Calculated properties

According to r2SCAN+rVV10, ZnSe in Amm2 has a formation energy from the elements of -0.8 eV/atom. In experiments on ZnSe (F-43m), the formation enthalpy is -163 kJ/mol (298 K). According to PBEsol, Ir2B in P6_3/mmc has a formation energy from the elements of -0.2 eV/atom. At the r2SCAN+rVV10 level, PtTe2 in R-3m shows a formation energy from the elements of -0.4 eV/atom. As measured, PtTe2 (P-3m1) has a formation enthalpy of -81 kJ/mol (powder, 298.15 K, calorimetry). According to optB86b-vdW, PF3 in P2_13 has a formation energy from the elements of -2.4 eV/atom. At the r2SCAN level, CsMg6Al5Te14 in P1 shows a formation energy from the elements of -0.9 eV/atom. According to r2SCAN, MoSi2 in P6_222 has a formation energy from the elements of -0.5 eV/atom. When MoSi2 (I4/mmm) is measured, the formation enthalpy is -137.1 kJ/mol (298 K, combustion calorimetry). At the r2SCAN level, Al2GaScLa4O12 in R-3 shows a formation energy from the elements of -3.5 eV/atom. At the PBEsol level, Re2VTi in Fm-3m shows a formation energy from the elements of -0.4 eV/atom. According to r2SCAN+rVV10, HfCuCsTe3 in Cmcm has a formation energy from the elements of -0.9 eV/atom. According to r2SCAN, CuMnRe2Si5 in Imm2 has a formation energy from the elements of -0.3 eV/atom. According to r2SCAN+rVV10, CsSbCl3 in Pm-3m has a formation energy from the elements of -1.4 eV/atom. At the r2SCAN level, LaGe5 in Immm shows a formation energy from the elements of -0.3 eV/atom. At the r2SCAN level, Nb2TiZr3N in Fd-3m shows a formation energy from the elements of -0.5 eV/atom. At the r2SCAN+rVV10 level, AlBiSe2 in C2/c shows a formation energy from the elements of -0.7 eV/atom. According to r2SCAN, Mo19Si5 in Pmmm has a formation energy from the elements of -0.2 eV/atom. According to r2SCAN+rVV10, AlSeBr in P3m1 has a formation energy from the elements of -1.1 eV/atom. At the HSEsol level, AlSnPO6 in P312 shows a formation energy from the elements of -2.3 eV/atom. According to HSE06+D3, TcNbS4 in Pm has a formation energy from the elements of -1.1 eV/atom. At the rev-vdW-DF2 level, SbTe in P-3m1 shows a formation energy from the elements of -0.1 eV/atom. According to r2SCAN, PdHgTe in Pnma has a formation energy from the elements of -0.2 eV/atom. At the r2SCAN level, Nb2BaRa2O8 in C2/c shows a formation energy from the elements of -3.1 eV/atom. According to r2SCAN, AlAuMg in I4mm (spin-restricted) has a formation energy from the elements of -0.3 eV/atom. At the optB86b-vdW level, Co5V3TiScLi3Ge5 in Cm shows a formation energy from the elements of -0.5 eV/atom. At the PBEsol level, Yb2GaSi in Amm2 shows a formation energy from the elements of -0.6 eV/atom. At the r2SCAN+U+rVV10 level, Pb2CdMn2Se3Br4 in C2/m shows a formation energy from the elements of -0.9 eV/atom. At the r2SCAN level, Al7Ti3C2 in P-3m1 shows a formation energy from the elements of -0.4 eV/atom. According to r2SCAN, TaAuLi2Te4 in C2/m has a formation energy from the elements of -0.4 eV/atom. According to r2SCAN, IrPt4Se4 in P2_1/c has a formation energy from the elements of -0.3 eV/atom. At the r2SCAN level, RbTe2O6 in R-3m shows a formation energy from the elements of -1.3 eV/atom. According to r2SCAN, Ba4Zr3TeO12 in Im-3m has a formation energy from the elements of -3.1 eV/atom. According to r2SCAN+rVV10, AlSiTe in R-3m has a formation energy from the elements of -0.3 eV/atom. According to r2SCAN, KSbSe2 in C2/c has a formation energy from the elements of -0.8 eV/atom.